Calculated properties

Crystal, Symmetry, System, lab value, Functional, Remark, Result
orthorhombic Cr4AgZnTe4Se4, Imm2, -, -, PET-OMat-S (machine-learned potential), -, modulus of rigidity (Hill average) 19.09 GPa; Hill-averaged Young's modulus 51.62 GPa; maximum zone-centre vibrational frequency of the computational cell 255.6 cm^-1; alloy formation enthalpy from the F-43m parent compounds Cr4AgZnTe8 and Cr4AgZnSe8 17.81 meV/atom; VRH Poisson's ratio 0.352; longitudinal acoustic velocity (polycrystalline average) 3.754 km/s
trigonal SrAl2Ge2O8, P-3, "N_{O} defect (2-fold site), 1 of 24 replaced", -, HSE06, -, theoretical energy gap between occupied and unoccupied states 2.173 eV; net spin magnetic moment per cell 1 μB; largest on-site spin moment 0.593 μB
RhAuGa3, C2/m, "(110) surface, 8.7 Å film", -, r²SCAN, -, average nearest-neighbor distance 2.511 Å; slab thickness between the outermost nuclei 7.291 Å; minimum interatomic distance 2.442 Å
Sr6AgMg, Fmmm, -, -, optPBE-vdW, -, theoretical band gap 0.0 eV
tetragonal SrCaAg, I4mm, "neutral Va_{Sr} defect, periodic cell with 27 atoms", -, r²SCAN, -, average outward movement of the atoms coordinating the defect site -0.044 Å; displacement d_max of the most displaced host atom 0.598 Å
orthorhombic Rb3TaS2Se2, Fmm2, "As_{S} defect, 12.5% As doping", -, DSH, -, theoretical energy gap between occupied and unoccupied states 2.067 eV; net spin magnetic moment per cell 1 μB; largest on-site spin moment 0.397 μB
BSe (boron monoselenide), -, "C_{B} defect in a sheet, 1 of 32 replaced", -, MACE-MPA-0 (machine-learned potential), -, ΔE_sub 2.0 eV
TeI4, P-1, "Cl substituting for I (1-fold site), 1 in 24", -, HSE06+D3(BJ), -, theoretical widest band gap in the vicinity of the Fermi level 2.153 eV; theoretical energy gap between occupied and unoccupied states 2.153 eV
Pd9ZnBi2, P4/mmm, "neutral Pd-on-Bi antisite, 24-atom cell, from the pure elements", -, rMS-RPBEl, doubtful: it includes the strain energy of another functional's geometry, E_form 1.4 eV
211 MAX phase Ti2AlC, -, -, -, LDA, -, density of states N(E) averaged over approximately E_F ± 0.4 eV 0.411 states/eV per atom
(010)-oriented monoclinic Ta2W4Mo surface, Cm, 6.7 Å thick layer, -, HSE06, -, theoretical band gap 0.0 eV
tetragonal Y8AuGe5, I-4, "As_{Ge} defect (site 1 of 2), 1 of 10 replaced", -, r²SCAN, -, density of states N(E) averaged over approximately E_F ± 0.4 eV 0.502 states/eV per atom
(11-20)-oriented trigonal BaVRuO6 surface, P312, 7.7 Å thick layer, -, HSE06, not the ground state, theoretical band gap 2.1 eV
Zr2Si2TeSe, P4mm, -, -, HSE06, -, theoretical band gap 0.0 eV
delta-Pd2Al3, -, "Li_{Al} defect (11-fold site), 1 of 18 replaced", -, MACE-MPA-0 (machine-learned potential), -, ΔE_sub 0.5 eV
WC-type tantalum mononitride, -, -, "bulk modulus 369 GPa (powder, synchrotron XRD in a diamond anvil cell to 41 GPa)", r²SCAN, -, bulk modulus K 361 GPa
BeAg2SnSe4, I-42m, "Zn substituting for Be, 1 in 4", -, r²SCAN, -, theoretical energy gap between occupied and unoccupied states 0.154 eV
cubic Cu3AsS4, P-43m, "vanadium incorporated on the Cu sublattice, 1 of 12 replaced", -, PBEsol, -, ΔE_sub -1.3 eV
TiZnIn2, P4/mmm, "Li substituting for Zn, 1 in 8", -, HSE06, -, density of states N(E) averaged over approximately E_F ± 0.4 eV 0.282 states/eV per atom
trigonal MoMnGaC, P-3m1, -, -, LDA, -, magnetic moment per atom 0.6 μB per atom
Gd2O3 (gadolinium(III) oxide), -, "(11-20) slab, ~7 Å thick, outermost Gd replaced by La", -, HSE06, -, CBM depth below vacuum 1.0 eV
FePd2O6, -, "Co_{Pd} defect in a sheet, 1 of 8 replaced", -, LDA, -, density of states N(E) averaged over approximately E_F ± 0.4 eV 0.433 states/eV per atom; spin polarisation of the electronic states near the Fermi level -90.07 %; net spin magnetic moment per cell 9.011 μB; largest on-site spin moment 1.774 μB
ScZr5N6, C2/m, "(010) surface, 14.5 Å film", -, HSE06, doubtful: it includes the strain energy of another functional's geometry, surface energy σ 3.0 J/m2
tetragonal Mg3RhAg2, P4/mmm, "Mn_{Mg} defect (13-fold site), 1 of 12 replaced", -, r²SCAN, -, ΔE_sub 0.3 eV